Simulation summary

MoSiC$_2$ [P$\bar{4}$m2] | MACE-MPA-0 (machine-learned potential) | V/N: 11.6 Å3/atom
In$_2$GaAlN$_4$ [P3m1], +1% isotropic strain within the (0001) plane | DFT-LDA | m$_e$*: 0.10 m_e
YAl3N4 [Pm-3m], on the lattice of ScAl3N4 | GGA-PBEsol | m$_e$*: 0.32 m_e
Na9Sn4 [Cmcm], +2% biaxial strain in the (001) plane | r2SCAN meta-GGA | maximum first-shell bond length around sodium: 4.095 Å | strain component in the direction normal to (001): -0.177 %
WMoS2Te2 [P-6m2] | PBE+D3(BJ) | ΔH$_f$: -0.54 eV/atom
LuScTa$_2$O$_8$ [P2] | GGA-PBEsol (remark: doubtful) | hole eff. mass (directional harmonic avg.): 2.901 m_e
Hf$_3$ZrTiN$_5$ [Imm2], +1.5% biaxial strain in (001), no Poisson relaxation | r2SCAN meta-GGA | calculated energy gap: 0.00 eV
InAl$_3$P$_2$As$_2$ [Pm], +2.4% isotropic strain within the (001) plane | PBE+D3(BJ) (remark: doubtful) | m$_e$*: 0.27 m_e
PbZrO3 [P4mm], +3.6% biaxial strain in the (100) plane, other dimensions held | GGA-PBEsol | mean nearest-neighbor separation: 2.130 Å | min. Zr–1NN distance: 1.940 Å | maximum first-shell bond length around zirconium: 2.464 Å
Ga$_2$NBr [P$\bar{6}$m2] | r2SCAN+rVV10 | lattice parameter a: 3.277 Å | c lattice constant: 18.11 Å | ρ: 4.601 g cm⁻³ | mean nearest-neighbor separation: 2.268 Å
Cd$_4$HfSnO$_8$ [P2/m], +0.5% isotropic strain within the (010) plane | MACE-MPA-0 (machine-learned potential) | V/N: 13.4 Å3/atom
wolframite NiWO$_4$, magnetic ordering: ferromagnetic | PBE+U | largest on-site spin moment: 1.715 Bohr magnetons [measured: NiWO4 (P2/c): ordered moment 2.25 μB (single crystal, for Ni, single-crystal neutron diffraction)]
SnPbSeTe [R3m] | DFT-LDA | lowest zone-centre optic mode frequency (negative when imaginary): 17.97 1/cm
InN [F$\bar{4}$3m], +3% isotropic strain within the (111) plane | GGA-PBEsol | elastic strain energy: 21.80 meV atom⁻¹ | average in-plane stress (tensile positive): 7.399 GPa
WP$_2$ [C2/m] | r2SCAN meta-GGA | V/N: 14.7 Å3/atom [measured: volume 14.60 Å³/atom (diffraction)]
MgLa$_2$TiO$_6$ [R$\bar{3}$] | HSEsol | calculated energy gap: 4.93 eV
AuAlSe$_2$, isolated sheet, strained +0.75% along both in-plane axes | GGA-PBE (remark: doubtful) | ionisation energy: 5.28 eV
MnFePd$_6$ [P4/mmm], +0.75% isotropic strain within the (001) plane | GGA-PBEsol | average DOS within approximately ±0.2 eV of the Fermi level: 0.716 states/eV per atom | near-E$_F$ spin polarization: -15.69 % | largest on-site spin moment: 3.808 Bohr magnetons | elastic strain energy: 0.997 meV atom⁻¹ | average in-plane stress (tensile positive): 1.523 GPa
Rb2Cu2Cl3Br3 [Cm], +2% uniaxial strain along [100] | GGA-PBEsol | average DOS within approximately ±0.2 eV of the Fermi level: 0.676 states/eV per atom
Sc$_3$GaAl$_2$N$_6$ [Amm2], +2.4% isotropic strain within the (100) plane | PET-OMat-S+D3(BJ) (machine-learned potential) | V/N: 12.2 Å3/atom
Cd2SeSO8 [Amm2], +1.6% biaxial strain in the (001) plane | GGA-PBE | m$_e$*: 0.41 m_e
LaScAl$_2$O$_6$ [I$\bar{4}$2m] | GGA-PBEsol | m$_e$*: 1.30 m_e
Pb2HfTiO6 [I4/m], -3% uniaxial strain along [100] | GGA-PBE | calculated energy gap: 2.15 eV
SiSn [P3m1] | WC | ΔH$_f$: 0.12 eV/atom
MoVC2 [P-3m1] | DFT-LDA | V/N: 9.5 Å3/atom
RhAuGe$_2$ [Pmn2$_1$] | PET-OMAD-S (machine-learned potential) | V/N: 16.2 Å3/atom
Cd$_3$PbS$_3$Se [P3m1] | DFT-LDA | m$_e$*: 0.25 m_e
Pb$_2$Si$_3$C$_3$Sn$_2$ [P3m1] | rev-vdW-DF2 | ΔH$_f$: 0.36 eV/atom
WAs$_2$ [C2/m], at the lattice parameters of NbAs$_2$ | GGA-PBE | average DOS within approximately ±0.2 eV of the Fermi level: 0.492 states/eV per atom
Y$_4$InN$_5$ [R$\bar{3}$m] | GGA-PBEsol | V/N: 13.9 Å3/atom
ZnGeN$_2$ [P$\bar{6}$m2], at the lattice parameters of ZnSiN$_2$ | PBE+D3 | average DOS within approximately ±0.2 eV of the Fermi level: 0.368 states/eV per atom | Fermi velocity averaged over the Fermi surface: 3.239 10⁵ m/s
4H-BaMnO$_3$, -3% isotropic strain within the (11$\bar{2}$0) plane | GGA-PBEsol (remark: not the ground state; doubtful) | elastic strain energy: 22.25 meV atom⁻¹